{"compound": "titanium dioxide-II", "space_group": "Pbcn, No. 60", "measured": "TiO2 (P42/mnm): volume 10.41 Å³/atom (diffraction)", "method": "MACE-MPA-0 (machine-learned potential)", "average volume per atom [Å^3/atom]": 10.6}
{"compound": "trigonal ordered W0.375Mo0.625N", "space_group": "P3m1, No. 156", "system": "+2% biaxial strain parallel to (0001)", "method": "PET-OMat-S (machine-learned potential)", "average volume per atom [Å^3/atom]": 10.4}
{"compound": "rhombohedral YSnPBr", "space_group": "R3m, No. 160", "method": "rVV10", "average volume per atom [Å^3/atom]": 28.9}
{"compound": "rhombohedral MnHfO3", "space_group": "R3c, No. 161", "system": "+0.75% biaxial strain parallel to (0001)", "method": "DFT-PBE", "average volume per atom [Å^3/atom]": 12.2}
{"compound": "cubic K3BiCl6", "space_group": "Fm-3m, No. 225", "method": "MACE-MPA-0+D3(BJ) (machine-learned potential)", "average volume per atom [Å^3/atom]": 34.9}
{"compound": "CdHgSe2", "space_group": "P-4m2", "system": "at 4 GPa", "method": "SevenNet-0 (machine-learned potential)", "average volume per atom [Å^3/atom]": 28.2}
{"compound": "wurtzite beryllium selenide", "system": "-3% biaxial strain parallel to (0001)", "method": "DFT-PBEsol", "average volume per atom [Å^3/atom]": 16.1}
{"compound": "orthorhombic ZrGe2O6", "space_group": "C222, No. 21", "method": "DFT-r2SCAN", "average volume per atom [Å^3/atom]": 19.6}